Calculated properties

* Ba1 Cu3 O4 (Cmmm), uniaxial [001] strain of +0.75%: r2SCAN (remark: doubtful) largest on-site spin moment 0.526 μB, E_strained − E_unstrained 0.063 meV/atom
* Cu1 Mn1 Na1 Se1 Te1 (P3m1): HSE06 largest on-site spin moment 4.427 μB
* F7 K1 Mn2 (Cmmm): HSE06 largest on-site spin moment 3.476 μB
* HgReF6 (R-3): HSE06 largest on-site spin moment 1.039 μB
* Ba1 Ir1 O4 Rb2 (P4̄m2): optPBE-vdW largest on-site spin moment 1.580 μB
* Al1 Fe1 La2 O6 (C2/m), biaxially strained by +1% in the (001) plane: PBEsol largest on-site spin moment 3.959 μB, E_strained − E_unstrained 2.290 meV/atom, average in-plane normal stress (+ tensile, − compressive) 3.361 GPa
* lead iron tantalate (Pb₂FeTaO₆) (P4/mmm), biaxially strained by -2.4% in the (110) plane: LDA+U (remark: not the ground state) largest on-site spin moment 4.193 μB; vs experiment: unstrained Pb2FeTaO6 (alloy, R3m): ordered moment = 3.08 μB (for Fe, 10 K, neutron powder diffraction)
* Gd2 Mo1 O6 (I4̄2m): M06-SX largest on-site spin moment 6.892 μB